Simulation summary

[an optimally tuned hybrid with spin-orbit coupling] AgBiP2S6 (space group P-1), at the r2SCAN+rVV10 geometry: theoretical E_g^dir = 2.02 eV [experiment: band gap = 1.7 eV (powder, 295 K, diffuse reflectance)]
[PBEsol-1/2] CsErZnSe3 (space group Cmcm), at the r2SCAN+rVV10 geometry (remark: 4f levels left out): theoretical E_g^dir = 3.55 eV [experiment: optical gap = 2.56 eV (for the face normal to the 10.9 Å axis, at an unstated temperature, by optical absorption, on a single crystal)]
[G₀W₀@r2SCAN] KBiSe2 (space group R-3m), on the r2SCAN+rVV10 structure: theoretical E_g^dir = 2.33 eV [experiment: KBiSe2 (alloy, Fm-3m): band gap = 0.84 eV (diffuse reflectance)]
[PBE] Cs2AgBiCl6 double perovskite (space group Fm-3m): theoretical E_g^dir = 2.76 eV